{"compound": "In5Ga2P3As4", "space_group": "#160", "method": "r2SCAN", "mean atomic volume [Å^3/atom]": 25.7}
{"compound": "ZrNiSi", "space_group": "#74", "method": "PBEsol", "mean atomic volume [Å^3/atom]": 14.1}
{"compound": "MgTiAuPd", "space_group": "F-43m", "method": "rVV10", "mean atomic volume [Å^3/atom]": 17.0}
{"compound": "Co2SiGe3", "space_group": "#224", "method": "r2SCAN", "mean atomic volume [Å^3/atom]": 14.0}
{"compound": "Sn5Ge4Si", "space_group": "I-4", "method": "GAM", "mean atomic volume [Å^3/atom]": 30.9}
{"compound": "tetragonal SiS2", "space_group": "I-42d", "system": "-1.6% biaxial strain in the (100) plane", "method": "PBEsol", "mean atomic volume [Å^3/atom]": 21.1, "measured": "unstrained SiS2 (I-42d): volume 21.34 Å³/atom (diffraction)"}
{"compound": "Cs2SrZnBi2", "space_group": "#115", "method": "HSE06", "mean atomic volume [Å^3/atom]": 42.8}
{"compound": "ScAlN2", "space_group": "#26", "method": "SCAN+rVV10", "remark": "doubtful: it relaxed to a cell whose proportions differ from the given one's by over 8%", "mean atomic volume [Å^3/atom]": 12.0}
{"compound": "SrPbS2O8", "space_group": "#164", "method": "r2SCAN", "mean atomic volume [Å^3/atom]": 16.1}
{"compound": "Rb2LuScS4", "space_group": "#164", "method": "r2SCAN", "mean atomic volume [Å^3/atom]": 25.2}
{"compound": "rhombohedral CdSnO3", "method": "OFR2", "mean atomic volume [Å^3/atom]": 13.0}
{"compound": "Zr4In2BN", "space_group": "#164", "method": "r2SCAN+rVV10", "mean atomic volume [Å^3/atom]": 18.5}